Relaxed structures from a DFT study of interstitial Mo in LiNbO3 (R3c)

They can include metastable forms and reference structures, such as a clean host or a free molecule. Learned potentials proposed many of the starting structures, and made any amorphous part.

A periodic cell (Li16MoNb16O48, charge +2, net moment 2 μB), relaxed in DD-RSH-CAM with forces of up to 0.18 eV/Å left:
81
Lattice="-5.1376 -8.8986 0 -10.2753 0 0 -5.1376 -2.9662 -9.2559" pbc="T T T"
Li -10.196 -2.91 -8.818
Nb -15.365 -5.901 -8.564
Nb -10.112 -5.877 -8.599
Nb -17.912 -10.384 -8.526
Nb -12.81 -10.385 -8.447
O -9.262 -10.617 -7.67
O -17.299 -8.858 -7.686
O -12.147 -8.862 -7.661
O -14.348 -7.188 -7.686
O -9.186 -7.195 -7.675
O -11.841 -6.17 -7.699
O -6.7 -6.149 -7.679
O -14.74 -4.392 -7.653
O -9.621 -4.382 -7.6
O -11.762 -2.756 -7.61
O -6.663 -2.788 -7.635
O -14.416 -10.572 -7.549
Li -10.173 -8.878 -7.17
Li -15.355 -8.844 -6.996
Li -7.67 -4.455 -6.968
Li -12.739 -4.449 -7.034
Nb -7.624 -7.385 -6.252
Nb -12.754 -7.305 -6.322
Nb -5.054 -3.033 -6.248
Nb -10.231 -2.964 -6.138
O -10.861 -10.358 -5.384
O -13.781 -8.661 -5.391
O -8.648 -8.713 -5.4
O -16.279 -7.627 -5.39
O -11.154 -7.592 -5.355
O -13.401 -5.87 -5.366
O -8.248 -5.895 -5.357
O -15.971 -10.352 -5.297
O -11.241 -4.27 -5.286
O -6.075 -4.261 -5.323
O -13.744 -3.179 -5.314
O -8.594 -3.205 -5.282
Li -12.801 -10.388 -4.68
Li -17.896 -10.335 -4.686
Li -15.326 -5.935 -4.691
Li -10.188 -5.91 -4.696
Nb -10.253 -8.948 -4.16
Nb -15.217 -8.836 -4.011
Nb -12.783 -4.437 -3.917
Nb -7.651 -4.438 -3.908
O -6.661 -9.065 -3.145
O -14.703 -7.348 -3.054
O -9.148 -1.256 -3.065
O -11.761 -9.13 -3.024
O -9.59 -7.467 -2.992
O -11.789 -5.753 -3.003
O -6.703 -5.836 -3.017
O -9.28 -4.717 -3.045
O -4.168 -4.694 -3.041
O -12.196 -2.961 -3.005
O -7.023 -2.971 -2.999
O -4.09 -1.212 -3.039
Li -12.783 -7.445 -2.373
Li -10.199 -2.922 -2.37
Li -5.036 -2.927 -2.353
Mo -7.673 -7.529 -2.105
Li -10.3 -8.931 -1.653
Nb -2.45 -1.405 -1.706
Nb -10.294 -5.893 -1.63
Nb -5.012 -5.868 -1.623
Nb -7.675 -1.463 -1.6
O -6.093 -7.277 -0.77
O -8.573 -6.151 -0.769
O -13.398 -8.836 -0.73
O -8.471 -8.784 -0.651
O -11.17 -7.288 -0.73
O -13.729 -6.148 -0.7
O -10.847 -4.412 -0.711
O -5.701 -4.428 -0.726
O -8.678 -2.755 -0.735
O -3.607 -2.732 -0.706
O -11.168 -1.657 -0.714
O -6.025 -1.594 -0.723
Li -7.624 -4.405 -0.052
Li -15.335 -8.874 -0.042
Li -12.812 -4.388 -0.021

A periodic cell (Li16MoNb16O48, charge +1, net moment 1 μB), relaxed in DD-RSH-CAM with forces of up to 0.17 eV/Å left:
81
Lattice="-5.1376 -8.8986 0 -10.2753 0 0 -5.1376 -2.9662 -9.2559" pbc="T T T"
Nb -15.504 -5.864 -8.823
Nb -17.99 -10.524 -8.585
Nb -12.844 -10.435 -8.542
Nb -10.297 -5.968 -8.517
O -9.335 -10.699 -7.679
O -17.28 -8.963 -7.737
O -12.274 -8.895 -7.671
O -14.519 -7.237 -7.698
O -6.718 -6.214 -7.66
O -14.862 -4.513 -7.66
O -9.662 -4.404 -7.654
O -11.849 -2.873 -7.675
O -14.523 -10.562 -7.628
O -9.288 -7.237 -7.636
O -11.887 -6.167 -7.609
O -6.748 -2.809 -7.633
Li -12.88 -4.5 -6.981
Li -10.3 -8.907 -6.948
Li -7.725 -4.558 -6.942
Mo -15.403 -8.847 -6.678
Nb -7.692 -7.527 -6.315
Nb -12.952 -7.444 -6.318
Li -15.473 -5.877 -6.277
Nb -10.282 -3.093 -6.227
Nb -5.13 -3 -6.228
O -16.098 -10.372 -5.403
O -6.085 -4.363 -5.366
O -13.79 -3.266 -5.355
O -10.886 -10.416 -5.341
O -8.671 -8.777 -5.344
O -11.204 -7.754 -5.315
O -16.182 -7.537 -5.269
O -13.625 -5.977 -5.349
O -8.279 -5.875 -5.318
O -11.303 -4.329 -5.332
O -8.689 -3.226 -5.327
O -13.887 -8.891 -5.241
Li -10.256 -5.994 -4.683
Li -12.87 -1.534 -4.652
Li -7.688 -1.586 -4.634
Li -5.116 -6.061 -4.165
Nb -10.344 -8.842 -4.009
Nb -7.74 -4.595 -3.947
Nb -12.881 -4.516 -3.902
Nb -15.383 -8.929 -3.795
O -11.872 -5.813 -3.062
O -7.117 -2.973 -3.051
O -11.895 -9.203 -3.033
O -6.784 -9.167 -3.028
O -9.664 -7.415 -3.032
O -6.692 -5.788 -2.97
O -4.218 -4.752 -2.968
O -9.345 -4.741 -3.036
O -12.265 -3.008 -3.044
O -9.319 -1.381 -2.955
O -4.129 -1.341 -3.025
O -14.784 -7.44 -2.893
Li -10.317 -3.052 -2.512
Li -5.195 -3.017 -2.406
Li -12.822 -7.487 -2.323
Li -7.709 -7.451 -2.342
Nb -7.667 -1.579 -1.659
Nb -2.747 -1.495 -1.688
Nb -10.287 -6 -1.619
Nb -5.153 -5.941 -1.491
O -11.312 -7.289 -0.759
O -10.94 -4.452 -0.783
O -11.256 -1.72 -0.759
O -13.432 -8.921 -0.737
O -8.366 -8.896 -0.703
O -6.184 -7.266 -0.662
O -8.696 -6.203 -0.71
O -8.711 -2.843 -0.716
O -3.592 -2.815 -0.705
O -6.086 -1.766 -0.714
O -13.826 -6.178 -0.64
O -5.802 -4.439 -0.643
Li -5.152 -8.892 -0.045
Li -12.851 -4.498 -0.038
Li -7.766 -4.501 -0.043
Li -5.176 -0.052 -0.034

A periodic cell (Li16MoNb16O48), relaxed in DD-RSH-CAM with forces of up to 0.17 eV/Å left:
81
Lattice="-5.1376 -8.8986 0 -10.2753 0 0 -5.1376 -2.9662 -9.2559" pbc="T T T"
Nb -15.462 -5.865 -8.846
Nb -18.004 -10.547 -8.616
Nb -12.799 -10.414 -8.599
Nb -10.293 -5.979 -8.459
O -9.335 -10.7 -7.692
O -14.513 -10.551 -7.679
O -17.264 -9.009 -7.687
O -12.251 -8.887 -7.685
O -14.589 -7.301 -7.653
O -14.854 -4.537 -7.654
O -11.842 -2.871 -7.682
O -6.748 -2.802 -7.659
O -9.231 -7.261 -7.63
O -11.915 -6.251 -7.608
O -6.716 -6.234 -7.645
O -9.703 -4.445 -7.613
Li -10.282 -8.865 -6.984
Li -7.785 -4.572 -6.964
Li -12.769 -4.548 -6.928
Mo -15.435 -8.925 -6.523
Nb -13.099 -7.563 -6.325
Nb -7.525 -7.58 -6.339
Li -15.479 -5.868 -6.285
Nb -10.274 -2.82 -6.275
Nb -5.141 -2.996 -6.244
O -13.616 -6.032 -5.371
O -6.106 -4.347 -5.38
O -10.88 -10.408 -5.35
O -8.661 -8.725 -5.334
O -11.264 -7.763 -5.307
O -8.251 -5.897 -5.331
O -11.386 -4.278 -5.331
O -13.836 -3.256 -5.332
O -8.733 -3.181 -5.339
O -16.264 -10.371 -5.172
O -13.81 -8.981 -5.188
O -16.166 -7.433 -5.218
Li -10.29 -5.92 -4.84
Li -7.646 -1.625 -4.608
Li -2.695 -1.538 -4.6
Li -5.066 -6.028 -4.169
Nb -10.325 -8.802 -4.05
Nb -7.762 -4.62 -3.986
Nb -12.773 -4.492 -3.969
Nb -15.44 -8.954 -3.808
O -9.355 -4.734 -3.051
O -7.129 -2.96 -3.067
O -11.875 -9.215 -3.014
O -9.663 -7.414 -3.031
O -11.861 -5.817 -3.049
O -6.704 -5.759 -2.982
O -4.204 -4.778 -2.994
O -12.278 -3.004 -3.009
O -4.123 -1.337 -3.038
O -6.805 -9.113 -2.93
O -14.787 -7.442 -2.889
O -9.338 -1.369 -2.911
Li -10.317 -3.036 -2.554
Li -12.836 -7.5 -2.383
Li -5.168 -3.059 -2.421
Li -7.69 -7.419 -2.33
Nb -7.635 -1.582 -1.702
Nb -2.769 -1.484 -1.684
Nb -10.295 -5.998 -1.623
Nb -5.082 -5.915 -1.553
O -11.295 -7.296 -0.752
O -10.95 -4.458 -0.776
O -13.43 -8.926 -0.733
O -8.391 -8.896 -0.686
O -6.179 -7.247 -0.686
O -8.679 -6.186 -0.737
O -5.76 -4.454 -0.662
O -8.71 -2.866 -0.699
O -3.607 -2.8 -0.69
O -6.112 -1.793 -0.692
O -11.272 -1.738 -0.725
O -13.79 -6.175 -0.629
Li -15.432 -8.892 -0.131
Li -7.678 -4.498 -0.068
Li -2.597 -4.453 -0.038
Li -5.173 -0.078 -0.015

A periodic cell (Li16MoNb16O48, charge +4), relaxed in DD-RSH-CAM with forces of up to 0.13 eV/Å left:
81
Lattice="-5.1376 -8.8986 0 -10.2753 0 0 -5.1376 -2.9662 -9.2559" pbc="T T T"
Li -7.695 -7.372 -9.23
Li -10.232 -2.9 -8.823
Nb -10.158 -5.861 -8.578
Nb -17.93 -10.386 -8.521
Nb -15.353 -5.932 -8.542
Nb -12.811 -10.348 -8.405
O -9.275 -10.618 -7.667
O -17.321 -8.848 -7.699
O -14.33 -7.186 -7.662
O -9.177 -7.164 -7.708
O -11.823 -6.161 -7.672
O -6.683 -6.137 -7.656
O -14.711 -4.389 -7.65
O -6.661 -2.776 -7.658
O -12.125 -8.848 -7.639
O -9.625 -4.372 -7.624
O -11.765 -2.747 -7.597
O -14.426 -10.57 -7.549
Li -10.136 -8.854 -7.26
Li -15.377 -8.831 -6.996
Li -7.684 -4.456 -6.973
Li -12.717 -4.44 -7.045
Nb -7.625 -7.385 -6.25
Nb -12.727 -7.306 -6.278
Nb -5.035 -3.101 -6.289
Nb -10.245 -2.941 -6.137
O -10.922 -10.388 -5.38
O -13.776 -8.667 -5.373
O -8.675 -8.709 -5.399
O -16.288 -7.652 -5.379
O -8.255 -5.9 -5.358
O -15.977 -10.355 -5.258
O -11.138 -7.582 -5.306
O -13.393 -5.873 -5.34
O -11.26 -4.264 -5.291
O -6.078 -4.272 -5.336
O -13.759 -3.181 -5.301
O -8.613 -3.226 -5.275
Li -17.899 -10.327 -4.705
Li -15.348 -5.949 -4.72
Li -10.184 -5.881 -4.734
Li -7.715 -1.543 -4.663
Nb -10.292 -9.085 -4.246
Nb -15.188 -8.825 -4.013
Nb -12.757 -4.436 -3.927
Nb -7.667 -4.44 -3.913
O -6.678 -9.03 -3.066
O -9.127 -1.25 -3.062
O -4.081 -1.201 -3.055
O -11.713 -9.083 -3.011
O -14.709 -7.358 -3.039
O -6.727 -5.893 -3.028
O -11.757 -5.737 -2.995
O -9.277 -4.717 -3.021
O -4.169 -4.693 -3.039
O -7.023 -2.975 -3.012
O -12.197 -2.933 -3.007
O -9.349 -7.436 -2.886
Li -12.765 -7.45 -2.36
Li -10.168 -2.894 -2.397
Li -5.059 -2.912 -2.367
Mo -7.707 -7.547 -2.148
Li -10.305 -8.957 -1.679
Nb -5.009 -5.814 -1.672
Nb -2.468 -1.471 -1.666
Nb -10.305 -5.842 -1.582
Nb -7.674 -1.469 -1.595
O -6.254 -7.262 -0.856
O -8.581 -6.167 -0.75
O -3.547 -2.724 -0.751
O -13.385 -8.844 -0.725
O -8.387 -8.83 -0.688
O -11.16 -7.276 -0.742
O -13.786 -6.172 -0.697
O -10.867 -4.386 -0.668
O -5.7 -4.406 -0.733
O -8.678 -2.752 -0.728
O -11.182 -1.653 -0.722
O -5.997 -1.606 -0.735
Li -15.345 -8.865 -0.082
Li -7.62 -4.407 -0.068

A periodic cell (Li16MoNb16O48, charge +4, net moment 2 μB), relaxed in DD-RSH-CAM with forces of up to 0.10 eV/Å left:
81
Lattice="-5.1376 -8.8986 0 -10.2753 0 0 -5.1376 -2.9662 -9.2559" pbc="T T T"
Li -17.936 -7.421 -9.168
Li -10.223 -2.924 -8.818
Nb -17.93 -10.389 -8.516
Nb -12.789 -10.358 -8.451
Nb -15.34 -5.947 -8.543
Nb -10.217 -5.887 -8.525
O -9.276 -10.614 -7.671
O -17.323 -8.851 -7.69
O -14.329 -7.21 -7.656
O -9.208 -7.181 -7.679
O -6.688 -6.162 -7.671
O -11.854 -6.15 -7.654
O -6.652 -2.782 -7.681
O -14.417 -10.601 -7.61
O -12.143 -8.859 -7.646
O -14.73 -4.4 -7.647
O -9.624 -4.386 -7.629
O -11.762 -2.753 -7.597
Li -10.152 -8.877 -7.208
Li -15.373 -8.854 -7.001
Li -7.679 -4.456 -6.969
Li -12.743 -4.428 -7.031
Nb -12.755 -7.34 -6.253
Nb -5.046 -3.069 -6.286
Nb -7.623 -7.374 -6.245
Nb -10.251 -2.933 -6.143
O -10.87 -10.357 -5.375
O -13.791 -8.681 -5.353
O -8.654 -8.695 -5.379
O -16.294 -7.641 -5.357
O -8.251 -5.884 -5.359
O -15.983 -10.341 -5.264
O -11.161 -7.587 -5.325
O -13.403 -5.876 -5.326
O -11.242 -4.262 -5.295
O -6.086 -4.249 -5.348
O -13.746 -3.197 -5.322
O -8.601 -3.189 -5.304
Li -17.907 -10.33 -4.7
Li -15.385 -5.918 -4.696
Li -10.172 -5.914 -4.701
Li -7.681 -1.525 -4.652
Nb -10.255 -9.035 -4.187
Nb -15.203 -8.824 -3.99
Nb -12.777 -4.443 -3.96
Nb -7.69 -4.396 -3.929
O -6.686 -5.806 -3.053
O -4.079 -1.228 -3.051
O -11.726 -9.095 -3.001
O -6.714 -8.968 -3.013
O -9.481 -7.413 -2.951
O -14.718 -7.346 -3.034
O -11.78 -5.728 -3.002
O -9.277 -4.678 -3.033
O -4.148 -4.663 -3.029
O -12.184 -2.895 -3.045
O -7.039 -2.929 -3.026
O -9.161 -1.237 -3.037
Li -10.148 -2.916 -2.37
Li -5.113 -2.908 -2.371
Li -12.77 -7.46 -2.35
Mo -7.652 -7.47 -2.223
Li -10.268 -8.935 -1.668
Nb -10.316 -5.895 -1.631
Nb -4.995 -5.797 -1.644
Nb -2.487 -1.615 -1.632
Nb -7.658 -1.463 -1.587
O -8.337 -8.849 -0.831
O -6.206 -7.204 -0.841
O -8.551 -6.202 -0.818
O -13.384 -8.84 -0.721
O -11.175 -7.283 -0.735
O -13.762 -6.154 -0.689
O -10.819 -4.419 -0.682
O -5.702 -4.382 -0.724
O -3.522 -2.786 -0.713
O -8.657 -2.749 -0.717
O -11.171 -1.707 -0.728
O -5.975 -1.616 -0.735
Li -15.349 -8.882 -0.091
Li -7.633 -4.423 -0.078

A periodic cell (Li16MoNb16O48, charge +6), relaxed in DD-RSH-CAM with forces of up to 0.18 eV/Å left:
81
Lattice="-5.1376 -8.8986 0 -10.2753 0 0 -5.1376 -2.9662 -9.2559" pbc="T T T"
Nb -15.604 -5.828 -8.869
Nb -18.04 -10.68 -8.693
Nb -12.662 -10.385 -8.673
Nb -10.29 -5.973 -8.583
O -9.309 -10.734 -7.66
O -9.233 -7.268 -7.663
O -6.727 -6.24 -7.67
O -9.688 -4.425 -7.651
O -11.826 -2.85 -7.662
O -14.603 -10.391 -7.606
O -17.068 -8.975 -7.568
O -12.278 -8.9 -7.649
O -14.627 -7.523 -7.566
O -11.931 -6.237 -7.632
O -14.867 -4.604 -7.642
O -6.737 -2.792 -7.648
Li -10.246 -9.047 -6.997
Li -12.954 -4.494 -7.009
Li -7.681 -4.449 -7.025
Mo -15.417 -8.975 -6.871
Li -15.494 -5.913 -6.308
Nb -12.738 -7.381 -6.242
Nb -7.867 -7.405 -6.243
Nb -10.288 -3.191 -6.225
Nb -5.143 -3.017 -6.204
O -15.988 -10.306 -5.461
O -13.988 -8.778 -5.459
O -16.307 -7.736 -5.468
O -8.734 -8.754 -5.37
O -13.603 -6.005 -5.369
O -6.121 -4.396 -5.36
O -8.682 -3.261 -5.356
O -10.891 -10.405 -5.339
O -11.25 -7.679 -5.28
O -8.346 -5.953 -5.301
O -11.304 -4.347 -5.298
O -13.805 -3.289 -5.342
Li -7.73 -1.573 -4.746
Li -12.88 -1.534 -4.748
Li -10.293 -5.986 -4.505
Li -5.102 -5.965 -4.203
Nb -10.331 -8.956 -3.9
Nb -12.858 -4.471 -3.879
Nb -7.689 -4.538 -3.896
Nb -15.432 -8.944 -3.782
O -11.927 -9.206 -3.021
O -6.811 -9.149 -3.03
O -14.794 -7.43 -2.96
O -9.702 -7.447 -3.027
O -11.852 -5.784 -3.049
O -6.678 -5.783 -2.989
O -9.311 -4.769 -3.046
O -12.267 -2.976 -3.024
O -7.095 -2.977 -3.014
O -9.312 -1.375 -3.011
O -4.162 -1.366 -3.007
O -4.21 -4.754 -2.947
Li -10.314 -3.097 -2.579
Li -12.795 -7.475 -2.45
Li -7.744 -7.401 -2.442
Li -5.157 -3.044 -2.414
Nb -7.695 -1.658 -1.661
Nb -2.745 -1.466 -1.661
Nb -10.29 -6.014 -1.61
Nb -5.051 -5.915 -1.538
O -10.921 -4.45 -0.757
O -11.262 -1.663 -0.75
O -13.489 -8.964 -0.699
O -8.383 -8.905 -0.668
O -11.32 -7.284 -0.719
O -6.124 -7.284 -0.671
O -8.678 -6.231 -0.72
O -8.722 -2.872 -0.694
O -3.612 -2.789 -0.682
O -6.122 -1.801 -0.686
O -13.787 -6.184 -0.592
O -5.756 -4.458 -0.648
Li -12.859 -4.475 -0.113
Li -7.718 -4.536 -0.144
Li -5.183 -0.063 -0.119
Li -10.286 -0.025 -0.013
